Simulation summary

PbAuO2 (No. 2); HSE06; theoretical E_g (direct): 1.79 eV
CaDy2Te4 (No. 10); HSE06 (remark: 4f levels left out); theoretical E_g (direct): 1.23 eV; theoretical band-gap energy (incl. SOC): 0.93 eV
ZrSnO4 (No. 65); r2SCAN; theoretical E_g (direct): 2.85 eV
Na3GdI3Br3 (Cm); HSE06; theoretical E_g (direct): 4.33 eV
Cd2SiO4 (No. 62); HSE06; theoretical E_g (direct): 3.45 eV; theoretical band-gap energy (incl. SOC): 3.45 eV
BiInTe (No. 62); HSE06; theoretical E_g (direct): 0.94 eV; theoretical band-gap energy (incl. SOC): 0.35 eV
monticellite (CaMgSiO4) (Pnma); HSE06; theoretical E_g (direct): 6.58 eV
Ge2As2Se5 (P-3m1); HSE06; theoretical E_g (direct): 0.74 eV; theoretical band-gap energy (incl. SOC): 0.69 eV
MnSiO3 (No. 15); HSE06; theoretical E_g (direct): 4.19 eV
Ba3ZrO5 (No. 140); HSE06; theoretical E_g (direct): 4.14 eV
Zn5SeS4 (I-4m2); HSE06; theoretical E_g (direct): 2.96 eV; theoretical band-gap energy (incl. SOC): 2.88 eV; density: 4.31 g/cm3; decomposition energy ΔE_d (compound minus competing phases): 6 meV per atom
SrGaH5 (No. 62); HSE06; theoretical E_g (direct): 4.74 eV; theoretical band-gap energy (incl. SOC): 4.60 eV
Na9ScMo6O24 (No. 148); HSE06; theoretical E_g (direct): 5.74 eV
TiSn2Se4 (Pbam); HSE06; theoretical E_g (direct): 0.53 eV; theoretical band-gap energy (incl. SOC): 0.48 eV
Sb3AsTe6 (No. 8); HSE06; theoretical E_g (direct): 0.53 eV; theoretical band-gap energy (incl. SOC): 0.16 eV
BiCuW2O8 (No. 2); HSE06; theoretical E_g (direct): 2.60 eV; theoretical band-gap energy (incl. SOC): 1.92 eV; density: 7.88 g/cm3; decomposition energy ΔE_d (compound minus competing phases): 17 meV per atom; vs observed: smallest direct gap 1.97 eV (triclinic, powder, steady-state photoluminescence)
Bi4Te5S (R-3m); HSE06; theoretical E_g (direct): 0.72 eV
LaMoO5 (No. 14); HSE06; theoretical E_g (direct): 3.81 eV
SmLuO3 (No. 62); HSE06 (remark: 4f levels left out); theoretical E_g (direct): 6.15 eV
kutnahorite (CaMn(CO3)2); HSE06; theoretical E_g (direct): 5.54 eV
Li2BaSiS4 (No. 121); HSE06; theoretical E_g (direct): 3.71 eV; theoretical band-gap energy (incl. SOC): 3.71 eV
BaSrInSbO6 (F-43m); HSE06; theoretical E_g (direct): 3.01 eV; theoretical band-gap energy (incl. SOC): 3.01 eV
Tl2Cu2SnS4 (No. 72); HSEsol; theoretical E_g (direct): 1.62 eV; theoretical band-gap energy (incl. SOC): 0.85 eV; density: 6.51 g/cm3; decomposition energy ΔE_d (compound minus competing phases): 19 meV per atom; vs observed: band gap 1.4 eV (powder)
Mn2O(BO3) (No. 14); HSE06; theoretical E_g (direct): 2.88 eV; density: 4.26 g/cm3; decomposition energy ΔE_d (compound minus competing phases): 11 meV per atom